Simulation summary

* Sb2SiO5 (Cmc21, No. 36): MACE-MPA-0+D3(BJ) (machine-learned potential) formation energy -2.05 eV per atom
* Au2InAg2Sb (P-4m2, No. 115): DFT (PBEsol) volume 21.8 Å³ per atom
* MgP3 (R-3m): HSE06 hybrid DFT density of states within about 0.2 eV of the Fermi level 0.217 states/eV per atom
* FrGaTe2 (P63/mmc, No. 194): PET-MAD-S 1.6 (machine-learned potential) volume 35.1 Å³ per atom
* Ca2PdZn2 (C2/m, No. 12): SG4 calculated band gap 0.00 eV
* palladium dioxide (R-3m, No. 166): LDA+U (remark: doubtful: it relaxed to a cell whose proportions differ from the given one's by over 8%) elastic constant C44 19.29 GPa, Poisson's ratio (Hill average) 0.299
* CsH2I (Pmmn, No. 59): PET-OMAD-S (machine-learned potential) lowest optical phonon at the zone centre (negative if imaginary) -152.6 cm⁻¹
* full-Heusler TaFe2Al (Fm-3m, No. 225): DFT (PBEsol) formation energy -0.48 eV per atom
* In2TiF6 (C2/m, No. 12), +3% shear strain between [001] and [010]: DFT (PBEsol) mean distance to the nearest neighbour 2.014 Å, shortest distance from Ti to its first shell of neighbours 1.864 Å, longest distance from Ti to its first shell of neighbours 1.905 Å
* Cd2Ag3 (Immm, No. 71), -1.5% uniaxial strain along [001]: PET-OMat-S (machine-learned potential) energy relative to the unstrained cell 0.677 meV/atom, uniaxial stress, positive in tension -0.799 GPa
* K4Na2AsBi (P-6m2, No. 187): HSE06 hybrid DFT calculated smallest direct gap 0.399 eV
* CaIn2SnO6 (R3), +1.5% biaxial strain in the (10-10) plane, other dimensions held: r2SCAN meta-GGA lowest optical phonon at the zone centre (negative if imaginary) 130.0 cm⁻¹, mean electronic relative permittivity 4.127, long-wavelength refractive index (mean over directions) 2.031
* In3GaAsP3 (R3m, No. 160): DFT (PBEsol) formation energy -0.22 eV per atom
* Ca2IrZnC (P4/mmm, No. 123): vdW-DF-cx lowest optical phonon at the zone centre (negative if imaginary) -25.00 cm⁻¹
* ilmenite-type magnesium metagermanate (R-3, No. 148): rev-vdW-DF2 (remark: without LO-TO splitting) highest zone-center phonon 683 cm⁻¹; vs experimental value: highest zone-centre phonon = 722 cm⁻¹ (powder, Raman and infrared spectroscopy)
* InAl4P5 (Imm2, No. 44): GFN1-xTB (tight binding) volume 22.4 Å³ per atom
* MgHg4STe4 (Imm2), -2% uniaxial strain along [001]: PBEsol+D3 energy relative to the unstrained cell 0.518 meV/atom, uniaxial stress, positive in tension -0.262 GPa
* La2Y2O4TeSe (Amm2): DFT (PBEsol) hole mass (harmonic mean over directions) 0.536 m_e, shear modulus (Hill average) 27.07 GPa, Young's modulus (Hill average) 73.02 GPa, highest zone-centre vibration of the computed cell 572.5 cm⁻¹, energy of mixing from LaYO2Te and LaYO2Se in the I4mm structure 6.612 meV/atom, Poisson's ratio (Hill average) 0.348
* HfTiGeSi3 (C2): DFT (PBEsol) longitudinal speed of sound in a polycrystal 6.339 km/s, transverse speed of sound in a polycrystal 3.854 km/s, elastic Debye temperature 511.6 K
* PdPtIn2 (Fm-3m, No. 225): BEEF-vdW formation energy -0.44 eV per atom
* Cu3In2GaO6 (C2/m): SG4 electron effective mass 0.48 electron masses
* Y3Sc2GaN6 (P3m1): DFT-LDA (remark: doubtful: it includes the strain energy of another functional's geometry) formation energy -1.86 eV per atom
* Sr2STe (P4/nmm, No. 129): r2SCAN meta-GGA (remark: doubtful: two programs disagree under PBEsol) birefringence (extraordinary less ordinary index) -0.027
* V3W5 (P4/mmm, No. 123), on the lattice of Ta3W5: r2SCAN meta-GGA phonon-limited resistivity at 300 K 9.7 μΩ cm
* SrInP (P3m1), on the lattice of SrInAs: DFT (PBEsol) (remark: doubtful) static dielectric constant 18.7
* InAlSe3 (R3c, No. 161), on the lattice of InAlS3: DFT-LDA calculated band gap 1.24 eV
* manganese mononitride (I4/mmm, No. 139): r2SCAN meta-GGA density of states within about 0.4 eV of the Fermi level 0.301 states/eV per atom, largest spin moment on one atom 3.445 μB; vs experimental value: MnN (theta-MnN, tetragonally distorted NaCl type, I4/mmm): ordered moment = 3.3 μB (for Mn, 300 K, neutron powder diffraction)
* Ba2CaPbTe4 (P2/m, No. 10): DFT-LDA calculated band gap 1.52 eV
* Ta2W2Cu (I4/mmm, No. 139): MACE-MPA-0 (machine-learned potential) formation energy 0.08 eV per atom
* half-Heusler TaIrSn: DFT-LDA volume 19.3 Å³ per atom
* Ti2AlSi (P4/mmm, No. 123): MACE-MPA-0 (machine-learned potential) volume 15.1 Å³ per atom
* Mg3ZnSeTe3 (Pm, No. 6): HSE06 hybrid DFT electron effective mass 0.18 electron masses